| formula | symmetry | system | theory | remark | average volume per atom [Å³/atom] | experiment |
|---|---|---|---|---|---|---|
| WMo | P2/m | under biaxial strain of +3% in the (001) plane | PET-OMAD-S (machine-learned potential) | - | 16 | - |
| cubic TaN | - | - | rSCAN | - | 11 | TaN (P6/mmm): volume = 11.31 Å³/atom (diffraction) |
| wurtzite MgO | - | under biaxial strain of -3% in the (11-20) plane | vdW-DF | - | 12 | unstrained MgO (Fm-3m): volume = 9.34 Å³/atom (296 K, diffraction) |
| Cd2Ge2N3Cl3 | R3 | - | PET-OMAD-S (machine-learned potential) | - | 17 | - |
| LuPb2AsO6 | P4/mmm | at 5 GPa | PET-MAD-S 1.6 (machine-learned potential) | - | 13 | - |
| BeCdSSe | R3m | - | PBEsol | - | 21 | - |
| Nb3ReS8 | R3m | - | LDA | - | 17 | - |
| SrMg2 | Fd-3m | - | PBE | - | 31 | SrMg2 (P63/mmc): volume = 31.40 Å³/atom (diffraction) |
| B2 RuSi | - | - | PBEsol | - | 12 | - |
| PdNiGeSi | Pm | under biaxial strain of +1.5% in the (001) plane | SevenNet-0 (machine-learned potential) | doubtful: it relaxed to a cell whose proportions differ from the given one's by over 8% | 14 | - |
| In2GaAlN4 | P3m1 | at 6 GPa | SevenNet-0+D3(BJ) (machine-learned potential) | - | 13 | - |
| TiTaRu2 | Fm-3m | - | PBE | - | 15 | - |